Simulation summary

Compound  Space group  System  Theory  Remark  ω_max(Γ) [1/cm]  experiment
NaPbMnH6  F-43m  -  WC  without LO-TO splitting  1660  -
hafnium vanadium oxide HfV3O6  R-3, no. 148  -  PET-OMat-S (machine-learned potential)  without LO-TO splitting  735  -
intermetallic W5Mn  Cmmm, no. 65  -  SevenNet-l3i5 (machine-learned potential)  without LO-TO splitting  199  -
C3H6CrN2O6  P2_1/m, no. 11  -  r²SCAN+rVV10  without LO-TO splitting  3637  -
ordered HgTe0.375Se0.625  Cm, no. 8  -  r²SCAN+rVV10  without LO-TO splitting  239  -
TiNiSi2  P4/mmm  -  PBEsol  without LO-TO splitting  411  -
V2MoS2Se4  P3m1  -  rVV10  without LO-TO splitting  424  -
Hg2SnSiP4  I-4, no. 82  -  PET-OMAD-S+D3(BJ) (machine-learned potential)  without LO-TO splitting  460  -
MgPbSSe  R3m, no. 160  -  PBEsol  without LO-TO splitting  232  -
intermetallic Mg2PtAl  P6_3/mmc, no. 194  -  PBEsol  without LO-TO splitting  343  -
Sr2NCl  R-3m  on the lattice of Ca2NCl  r2SCAN  without LO-TO splitting  474  -
HfSiC2  R3m  -  SevenNet-0 (machine-learned potential)  without LO-TO splitting  836  -
copper aluminum oxide  I-42d, no. 122  -  MACE-MPA-0 (machine-learned potential)  without LO-TO splitting  749  CuAlO2 (delafossite, R-3m): highest zone-centre phonon = 767 cm⁻¹ (powder, Raman spectroscopy)
magnesium manganese oxide Mg7MnO8  P4/mmm, no. 123  -  SevenNet-l3i5 (machine-learned potential)  without LO-TO splitting  531  -
intermetallic NiCuGaAl  F-43m, no. 216  -  HSE06  without LO-TO splitting  279  -
Na2H4InO4Cl  P4/nmm  -  PBEsol  without LO-TO splitting  3493  -
Mn3FeNi2  P4/mmm  -  MEAM (force field)  without LO-TO splitting  301  -
intermetallic Ag12In3Sn  P4/mmm, no. 123  -  PET-OMat-S (machine-learned potential)  without LO-TO splitting  137  -
carbon diselenide  P4_2/mnm, no. 136  under 0.5 GPa  rVV10  without LO-TO splitting  1227  -
RbYbSe2  P63/mmc  -  PET-OMat-S (machine-learned potential)  without LO-TO splitting  191  -
cadmium tungsten nitride Cd3WN4  I-42m, no. 121  -  MACE-MPA-0 (machine-learned potential)  without LO-TO splitting  864  -
intermetallic Nb3W2Mo2  R-3m, no. 166  -  PBEsol  without LO-TO splitting  256  -
CdZnSe2  P3m1  -3.6% biaxial strain in the (0001) plane  Stillinger-Weber (force field)  without LO-TO splitting  330  -
intermetallic Zr6FeGa5  Immm, no. 71  -  PBEsol  without LO-TO splitting  236  -
intermetallic MnAg2  Pnma, no. 62  -  MACE-MPA-0 (machine-learned potential)  without LO-TO splitting  179  -
ordered Fe3Sn0.5Si0.5  R-3m, no. 166  -  SevenNet-l3i5 (machine-learned potential)  without LO-TO splitting  341  -
intermetallic Ni5AgCu4Sn2  Cm, no. 8  -  MACE-MPA-0 (machine-learned potential)  without LO-TO splitting  220  -
magnesium zinc selenide MgZn5Se6  P-62m, no. 189  -  PET-OMat-S (machine-learned potential)  without LO-TO splitting  301  -
NbCrPt6  P-6m2  -  MACE-MPA-0 (machine-learned potential)  without LO-TO splitting  173  -
ThSeF2  Pmmn, no. 59  -  SevenNet-l3i5 (machine-learned potential)  without LO-TO splitting  370  -
nickel platinum germanide Ni6PtGe4  P3m1, no. 156  -  PET-OMat-S (machine-learned potential)  without LO-TO splitting  304  -
Y6IrTeSe  P-62c, no. 190  -  PET-MAD-S 1.6 (machine-learned potential)  without LO-TO splitting  187  -